DFT results

* RuPtCoAl$_{3}$ [P4mm, no. 99], +1.5% biaxial strain in the (001) plane: PBEsol magnetic moment 0.05 μB/atom
* copper chromate [Cmcm, no. 63], +1.6% uniaxial strain along [100], other dimensions held: PBEsol magnetic moment 0.17 μB/atom
* MoAgCl$_{6}$ [R-3, no. 148], -1% uniaxial strain along [1-100]: HISS magnetic moment 0.12 μB/atom
* Fe$_{13}$Ge$_{3}$ [Pm-3m, no. 221], +3% uniaxial strain along [111]: PBEsol magnetic moment 1.58 μB/atom
* Mn$_{4}$FePtPd$_{4}$ [P4mm, no. 99], on the lattice of Mn4FePtNi4: r2SCAN magnetic moment 2.07 μB/atom
* TiTaO$_{4}$ [P2$_{1}$2$_{1}$2, no. 18]: r2SCAN magnetic moment 0.17 μB/atom
* V$_{5}$ReFe$_{4}$ [P4/mmm, no. 123]: rVV10 magnetic moment 0.32 μB/atom
* CrPt$_{2}$In [P4/mmm, no. 123], +1.2% biaxial strain in the (001) plane: SCAN magnetic moment 0.00 μB/atom
* Ta$_{2}$MnFeIr$_{2}$Al$_{2}$ [P-4m2, no. 115]: PBEsol+SOC magnetic moment 0.12 μB/atom
* CrPt$_{3}$ [I4/mmm, no. 139], spins 90° spiral: PBEsol magnetic moment 0.00 μB/atom; vs experiment: CrPt3 (Pm-3m): net moment 0.63 μB/atom (from the magnetisation, on an annealed alloy)
* C$_{12}$H$_{12}$Br$_{2}$Cl$_{2}$CuN$_{2}$ [P-1, no. 2], -1.5% biaxial strain in the (001) plane: r²SCAN+D4 magnetic moment 0.03 μB/atom
* Fe3Co2Pt [P-3m1]: r2SCAN magnetic moment 2.27 μB/atom